rock-salt TiN (Fm-3m)
functional: PBE+D2
V/N: 9.5 Å3/atom
experimental value: volume = 9.49 Å³/atom (diffraction)

MoReS4, sheet
functional: DFT-PBE
average nearest-neighbour interatomic distance: 2.397 Å
distance between the outermost atomic planes: 3.267 Å
lattice parameter a: 3.143 Å
b-axis lattice constant: 5.563 Å
mean distance between the sulfur site and the 3 closest atoms: 2.415 Å

orthorhombic AlNbO4 (#65), +0.8% (010) biaxial strain
functional: DFT-PBE
lowest zone-center optical phonon frequency (negative if imaginary): -95.21 1/cm
direction-averaged optical dielectric constant: 5.176
n_avg (long-wavelength limit, mean over directions): 2.275

zinc-blende GaSb
functional: DFT-PBE
incompressibility: 45 GPa
experimental value: bulk modulus = 56.5 GPa